{"compound": "SSeSn2", "space_group": "Pmn21", "system": "under biaxial strain of +2% in the (010) plane", "method": "rev-vdW-DF2", "volume [Å³/atom]": 26.9}
{"compound": "Al2CuNi", "space_group": "P3m1", "method": "PBE", "volume [Å³/atom]": 13.6}
{"compound": "α-N4Si3", "space_group": "P31c", "system": "under biaxial strain of -1.5% in the (11-20) plane", "method": "PBEsol", "volume [Å³/atom]": 10.3, "expt.": "unstrained N4Si3 (P31c): volume 10.49 Å³/atom (diffraction)"}
{"compound": "SnWO5", "space_group": "Pmn21", "method": "LDA", "volume [Å³/atom]": 13.8}